Computed values

InSbTe3 (Immm), P = 6 GPa | GGA-PBE | lattice constant a: 4.242 Å | unit-cell parameter b: 6.077 Å | unit cell dimension c: 22.25 Å | density: 7.172 g/cm3 | ⟨dNN⟩: 2.995 Å | minimum distance from Te to its nearest neighbors: 2.956 Å
ordered Ge0.5Si0.5O2 (Cc) | GGA-PBE | lattice constant a: 9.963 Å | unit cell dimension c: 9.880 Å | density: 2.397 g/cm3 | cell angle beta (conventional cell): 117.5 deg
MoNb2Si6 (C222) | r²SCAN | lattice constant a: 4.716 Å | unit-cell parameter b: 8.255 Å | unit cell dimension c: 6.532 Å | density: 5.881 g/cm3 | ⟨dNN⟩: 2.551 Å | minimum distance from Nb to its nearest neighbors: 2.590 Å
Sc2In2AlN5 (Cm) | GGA-PBEsol | lattice constant a: 10.41 Å | unit-cell parameter b: 3.169 Å | unit cell dimension c: 7.764 Å | density: 6.187 g/cm3 | ⟨dNN⟩: 2.171 Å | cell angle beta (conventional cell): 119.2 deg
ordered Bi2S1.5Te1.5, 2D sheet | GGA-PBEsol | lattice constant a: 4.158 Å | unit-cell parameter b: 7.182 Å | ⟨dNN⟩: 2.894 Å | thickness t measured between outermost atomic centres: 7.272 Å | minimum distance from S to its nearest neighbors: 2.719 Å | maximum first-shell S–neighbour separation r_max: 3.189 Å
Ti2CaO4 (Cmcm) | GGA-PBE | lattice constant a: 3.073 Å | unit-cell parameter b: 9.811 Å | unit cell dimension c: 10.13 Å | density: 4.345 g/cm3 | ⟨dNN⟩: 2.060 Å | minimum distance from Ti to its nearest neighbors: 1.975 Å [measured: a = 3.136, b = 9.727, c = 9.976 Å (diffraction, on the paper's own axes)]
Ge2As2STe4 (R3m), under biaxial strain of +1% in the (0001) plane | rev-vdW-DF2 | lattice constant a: 4.071 Å | unit cell dimension c: 50.72 Å | density: 5.732 g/cm3 | ⟨dNN⟩: 2.794 Å | minimum distance from As to its nearest neighbors: 2.836 Å | maximum first-shell As–neighbour separation r_max: 3.037 Å
ScB7N8 (Cm), ε_[010] = +2%, uniaxial | PBE+D3(BJ) | lattice constant a: 14.61 Å | unit-cell parameter b: 2.621 Å | unit cell dimension c: 8.626 Å | density: 2.535 g/cm3 | ⟨dNN⟩: 1.482 Å | minimum distance from B to its nearest neighbors: 1.389 Å